| Crystal | Symmetry | System | Method | Remark | Maximum zone-center phonon frequency (no LO-TO splitting) [cm^-1] | measured |
|---|---|---|---|---|---|---|
| NbAs2 (niobium diarsenide) | C2/m, no. 12 | +3% biaxial strain in the (100) plane | DFT-PBEsol | without LO-TO splitting | 281 | unstrained NbAs2 (monoclinic, C2/m): highest zone-centre phonon 300 cm⁻¹ (single crystal, 10 K, polarized Raman scattering) |
| Sr4PbS5 | I4/m, no. 87 | - | DFT-PBEsol | without LO-TO splitting | 221 | - |
| Mn5Ni | P-62m | - | DFT (r2SCAN) | without LO-TO splitting | 300 | - |
| Sc4In2GaN7 | R3m | - | DFT-PBEsol | without LO-TO splitting | 642 | - |
| K2Li2SeTe | P4mm | - | PET-OMat-S (machine-learned potential) | without LO-TO splitting | 337 | - |
| cubic inverse perovskite Sr3GeO | - | - | SevenNet-l3i5 (machine-learned potential) | without LO-TO splitting | 258 | - |
| Pb2CaAsBr2Cl | P4/mmm, no. 123 | - | DFT (r2SCAN) | without LO-TO splitting | 154 | - |
| Cd3Zn2Se2Te3 | Imm2, no. 44 | -2% biaxial strain in the (010) plane | Stillinger-Weber (force field) | without LO-TO splitting | 311 | - |
| hexagonal tungsten disilicide | P6222, no. 180 | +0.8% uniaxial strain along [11-20] | DFT-PBEsol | without LO-TO splitting | 421 | WSi2 (I4/mmm): highest zone-centre phonon 450 cm⁻¹ (film, Raman scattering) |
| TiCu2Ga | P63/mmc, no. 194 | - | SevenNet-l3i5 (machine-learned potential) | without LO-TO splitting | 240 | - |
| W3VSe4Te4 | Pmm2 | - | rVV10 | without LO-TO splitting | 292 | - |
| Ga2Al2N3Sb | C2 | - | DFT (r2SCAN) | without LO-TO splitting | 624 | - |
| Ta2Si (ditantalum silicide) | I4/mcm, no. 140 | +3% biaxial strain in the (001) plane | hybrid DFT (HSE06) | without LO-TO splitting | 465 | - |
| BaCuGe2 | R-3m | - | PET-OMat-S (machine-learned potential) | without LO-TO splitting | 181 | - |
| Sr2CaInC | P4/mmm, no. 123 | - | DFT-PBEsol | without LO-TO splitting | 300 | - |
| Mn4GaAl | Cmmm | -1.2% biaxial strain in the (001) plane | DFT-PBEsol | without LO-TO splitting | 382 | - |
| SrLaAg2Ge2 | P-3m1, no. 164 | - | hybrid DFT (HSE06) | without LO-TO splitting | 176 | - |
| RbRhSe2 | R-3m, no. 166 | - | MACE-MPA-0 (machine-learned potential) | without LO-TO splitting | 203 | - |
| Mo2C (dimolybdenum carbide) | P-3m1, no. 164 | - | DFT (r2SCAN) | without LO-TO splitting | 599 | - |
| CuSc2O | R3m, no. 160 | -1.5% biaxial strain in the (0001) plane | DFT-PBEsol | without LO-TO splitting | 398 | - |
| CuAl2-type Ta2Ni | I4/mcm, no. 140 | -2% biaxial strain in the (100) plane | DFT (r2SCAN) | without LO-TO splitting | 372 | - |
| Cs2Pd2PtSe4 | Fmmm, no. 69 | -1.5% biaxial strain in the (010) plane | DFT (r2SCAN) | without LO-TO splitting | 243 | - |
| SnGeO4 | Pmmm, no. 47 | - | MACE-MPA-0 (machine-learned potential) | without LO-TO splitting | 802 | - |
| Ag2Zn2In2TeSe5 | P1, no. 1 | - | DFT (r2SCAN) | without LO-TO splitting | 228 | - |